DFT results

At the Boltzmann equation in r2SCAN+U level, Cr3Ta8O24 [Pmm2] (remark: without scattering by electrons or spins; metallic, and in good metals electrons carry most of the heat; the lattice part leaves out scattering by electrons, so may be too high) shows an average lattice thermal conductivity at 300 K (r2SCAN+U) of 5.65 W/m·K.

According to r2SCAN+rVV10, orthorhombic Si2Se [Cmcm] has a thermal-conductivity-weighted median phonon mean free path at 300 K from r2SCAN BTE calculations of 52.2 nm and a Γ_4ph/Γ_total of heat-carrying phonons at 300 K (r2SCAN, BTE) of 12.0 %.

As measured, Mg2PN3 (Cmc21) has a band gap of 5.0 eV (powder, diffuse reflectance). According to GW (G₀W₀@r2SCAN), wurtzite-derived Mg2PN3 has a theoretical energy gap of 5.82 eV.

At the r²SCAN level, orthorhombic EuTm2O4 [Pnma] shows a shear modulus of 75 GPa and a Young's modulus (Y) of 190 GPa.